DFT results

r2SCAN meta-GGA predicts that YScAlN3 (No. 156) has a shear modulus (VRH average) of 121.6 GPa, an isotropic Young's modulus in the Voigt–Reuss–Hill (VRH) scheme of 304.5 GPa, an elastic modulus C11 of 374.6 GPa, an elastic modulus C12 of 136.8 GPa and an elastic modulus C13 of 93.49 GPa.
PET-MAD-S 1.6 (machine-learned potential) gives GaHfN2F (P-6m2) a shear modulus (VRH average) of 39.94 GPa, an isotropic Young's modulus in the Voigt–Reuss–Hill (VRH) scheme of 111.8 GPa, an elastic modulus C11 of 247.3 GPa, an elastic modulus C12 of 181.8 GPa, an elastic modulus C13 of 69.76 GPa and an elastic modulus C33 of 580.8 GPa.
r2SCAN+rVV10 gives Pb2ZrTiO6 (P4/mmm) a shear modulus (VRH average) of 95.17 GPa, an isotropic Young's modulus in the Voigt–Reuss–Hill (VRH) scheme of 243.8 GPa, an elastic modulus C11 of 312.8 GPa, an elastic modulus C12 of 137.0 GPa and an elastic modulus C13 of 110.3 GPa. As measured, PbZr0.5Ti0.5O3 (alloy) has a shear modulus of 30 GPa (ceramic, sample possibly porous).
PET-OMat-S (machine-learned potential) predicts that WNbSi2 (No. 166) has a shear modulus (VRH average) of 63.50 GPa, an isotropic Young's modulus in the Voigt–Reuss–Hill (VRH) scheme of 168.3 GPa, an elastic modulus C11 of 248.2 GPa, an elastic modulus C12 of 103.2 GPa, an elastic modulus C13 of 139.2 GPa and an elastic modulus C33 of 188.5 GPa.
PET-MAD-S 1.6 (machine-learned potential) gives Mg3Cd3SeTe5 (P3m1) a shear modulus (VRH average) of 11.57 GPa, an isotropic Young's modulus in the Voigt–Reuss–Hill (VRH) scheme of 31.45 GPa, an elastic modulus C11 of 52.54 GPa, an elastic modulus C12 of 30.39 GPa, an elastic modulus C13 of 26.65 GPa and an elastic modulus C33 of 63.32 GPa.
PBE+D3(BJ) predicts that Y2Se3 (R-3m) has a shear modulus (VRH average) of 17.89 GPa, an isotropic Young's modulus in the Voigt–Reuss–Hill (VRH) scheme of 45.50 GPa, an elastic modulus C11 of 84.66 GPa, an elastic modulus C12 of 23.03 GPa and an elastic modulus C13 of 14.92 GPa.
GGA-PBEsol predicts that rock salt MgO has a shear modulus (VRH average) of 125.3 GPa, an isotropic Young's modulus in the Voigt–Reuss–Hill (VRH) scheme of 297.2 GPa, a polycrystalline shear wave velocity of 5.920 km s⁻¹ and a Debye temperature from elastic constants of 921.9 K. As measured, it has a shear modulus of 129 GPa (isotropic-solid value), a Young's modulus of 303.4 GPa (ceramic), a transverse speed of sound of 6.05 km/s (periclase, 298 K, isotropic aggregate (VRH)) and a Debye temperature of 950 K (cubic, single crystal).
MACE-MPA-0 (machine-learned potential) predicts that AuZn3 (No. 187) has a shear modulus (VRH average) of 22.12 GPa, an isotropic Young's modulus in the Voigt–Reuss–Hill (VRH) scheme of 60.63 GPa, an elastic modulus C11 of 90.29 GPa, an elastic modulus C12 of 60.55 GPa, an elastic modulus C13 of 69.74 GPa and an elastic modulus C33 of 145.9 GPa.
GFN1-xTB (tight binding) predicts that CSi5 (No. 156) has a shear modulus (VRH average) of 44.20 GPa, an isotropic Young's modulus in the Voigt–Reuss–Hill (VRH) scheme of 114.3 GPa, an elastic modulus C11 of 137.2 GPa, an elastic modulus C12 of 69.81 GPa, an elastic modulus C13 of 51.60 GPa and an elastic modulus C33 of 215.4 GPa.
PET-OMat-S+D3(BJ) (machine-learned potential) predicts that zinc-blende GaP (F-43m) has a shear modulus (VRH average) of 51.21 GPa, an isotropic Young's modulus in the Voigt–Reuss–Hill (VRH) scheme of 127.2 GPa, an elastic modulus C11 of 129.0 GPa, an elastic modulus C12 of 58.60 GPa, an elastic modulus C44 of 65.81 GPa and a ν_H of 0.242. In experiments on it, the shear modulus is 56.5 GPa, the Young's modulus is 140 GPa, the C11 is 141.2 GPa (single crystal, 300 K), the C12 is 62.03 GPa, the C44 is 71.6 GPa (cubic, single crystal, 298 K) and the Poisson's ratio is 0.31 (single crystal).
MACE-MPA-0 (machine-learned potential) gives wurtzite AlSb a shear modulus (VRH average) of 24.27 GPa, an isotropic Young's modulus in the Voigt–Reuss–Hill (VRH) scheme of 62.93 GPa, an elastic modulus C11 of 85.85 GPa, an elastic modulus C12 of 39.19 GPa, an elastic modulus C13 of 30.78 GPa and an elastic modulus C33 of 90.81 GPa. In experiments on AlSb (F-43m), the shear modulus is 31.9 GPa. In experiments on AlSb (zincblende, F-43m), the Young's modulus is 79.4 GPa (isotropic polycrystal average).
PET-OMAD-S (machine-learned potential) gives ordered Ge1.5Si1.5N4 (No. 146) a shear modulus (VRH average) of 115.4 GPa, an isotropic Young's modulus in the Voigt–Reuss–Hill (VRH) scheme of 295.3 GPa, an elastic modulus C11 of 410.1 GPa, an elastic modulus C12 of 143.4 GPa, an elastic modulus C13 of 114.9 GPa and an elastic modulus C33 of 444.3 GPa.